crystal & symmetry & case & method & remark & result & expt. \\
\hline
monoclinic PtVGeSi & Pm & under biaxial strain of +3% in the (001) plane, other dimensions fixed & PBEsol & - & density of states within about 0.2 eV of the Fermi energy 0.672 states/eV per atom; energy difference ΔE with respect to the unstrained lattice 28.02 meV/atom; average in-plane stress (tensile positive) 9.479 GPa & - \\
tetragonal Co$_{4}$HfZrSi$_{4}$ & P4/mmm & uniaxial [110] strain of +1.2% & r²SCAN+rVV10 & - & density of states within about 0.2 eV of the Fermi energy 0.475 states/eV per atom & - \\
orthorhombic HfWSi$_{4}$ & Amm2 & same cell size and shape as TiWSi$_{4}$ & PBE+rVV10L & - & density of states within about 0.2 eV of the Fermi energy 0.423 states/eV per atom & - \\
tetragonal CuSnO$_{2}$ & P4mm & - & PBE+D3(BJ) & - & density of states within about 0.2 eV of the Fermi energy 0.433 states/eV per atom; mean Fermi speed 3.305 10⁵ m/s; G$_{Hill}$ 15.88 GPa; E$_{Hill}$ 41.85 GPa; second-order elastic constant C$_{11}$ 140.7 GPa; second-order elastic constant C$_{12}$ 86.90 GPa & - \\
hexagonal MoCo$_{3}$ & P-6m2 & same cell size and shape as MoRu$_{3}$ & r2SCAN & - & density of states within about 0.2 eV of the Fermi energy 1.029 states/eV per atom; mean Fermi speed 2.802 10⁵ m/s; spin polarisation of the electronic states near the Fermi level -50.57 %; maximum site-projected spin moment 2.012 Bohr magnetons & - \\
orthorhombic W$_{3}$Mo$_{2}$ & Fmmm & under biaxial strain of -3.6% in the (100) plane, other dimensions fixed & PBE & - & density of states within about 0.2 eV of the Fermi energy 0.501 states/eV per atom; energy difference ΔE with respect to the unstrained lattice 97.68 meV/atom; average in-plane stress (tensile positive) -29.23 GPa & - \\
TbNi4Si & Cmmm & +1% biaxial strain in the (001) plane, other dimensions held & PBE & - & density of states within about 0.2 eV of the Fermi energy 1.419 states/eV per atom; spin polarisation of the electronic states near the Fermi level -56.92 %; maximum site-projected spin moment 5.786 Bohr magnetons; energy difference ΔE with respect to the unstrained lattice 2.704 meV/atom; average in-plane stress (tensile positive) 3.067 GPa & - \\
hexagonal BaVSe$_{3}$ & P6$_{3}$/mmc & spin-paired calculation & PBEsol & - & density of states within about 0.2 eV of the Fermi energy 0.904 states/eV per atom & - \\
Mo & - & at 1.5 gigapascals & PBE & - & density of states within about 0.2 eV of the Fermi energy 0.633 states/eV per atom; mean Fermi speed 7.852 10⁵ m/s; Drude ħω_p (rms average over x, y and z) 8.599 eV; direction-averaged ρλ 6.036 10⁻¹⁶ Ω m² & Mo (Im-3m): product of resistivity and mean free path 6.2 10⁻¹⁶ Ω m² (film, 295 K, by Fuchs' model, Fuchs-Sondheimer fit of resistivity against thickness); Mo (Im-3m) at ambient pressure: plasma energy 5.78 eV (from infrared Drude fit, optical) \\
trigonal NbMoS$_{2}$Se$_{2}$ & P3m1 & ε$_{biax}$ = -3.6% in the (0001) plane & PBE+D3(BJ) & - & density of states within about 0.2 eV of the Fermi energy 0.480 states/eV per atom; energy difference ΔE with respect to the unstrained lattice 38.26 meV/atom; average in-plane stress (tensile positive) -9.219 GPa & - \\
tetragonal NiFe & P4/mmm & - & r²SCAN+rVV10 & - & density of states within about 0.2 eV of the Fermi energy 0.912 states/eV per atom; spin polarisation of the electronic states near the Fermi level -70.66 %; maximum site-projected spin moment 2.772 Bohr magnetons & Fe0.5Ni0.5 (alloy, Fm-3m): ordered moment 2.6 μB (for Fe, neutron diffraction and magnetometry) \\
rhombohedral TaWC$_{2}$ & R-3m & +2.4% strain along the [1-100] axis, no transverse cell relaxation & PBE & doubtful: the k-mesh, or the interpolation on it, may be too coarse & density of states within about 0.2 eV of the Fermi energy 0.398 states/eV per atom & - \\
CrGa4 & Immm & - & PBE & not the ground state & density of states within about 0.2 eV of the Fermi energy 0.551 states/eV per atom; spin polarisation of the electronic states near the Fermi level 8.91 %; maximum site-projected spin moment 2.901 Bohr magnetons & - \\
TaNbMoP3 & Amm2 & - & optB88-vdW & - & density of states within about 0.2 eV of the Fermi energy 0.350 states/eV per atom & - \\
HfNb2Si6 & C222 & - & r2SCAN & - & density of states within about 0.2 eV of the Fermi energy 0.215 states/eV per atom & - \\
hexagonal Fe$_{4}$HgPb & P-6m2 & same cell size and shape as Ru$_{4}$HgPb & PBEsol & - & density of states within about 0.2 eV of the Fermi energy 1.071 states/eV per atom; spin polarisation of the electronic states near the Fermi level -67.16 %; maximum site-projected spin moment 2.748 Bohr magnetons & - \\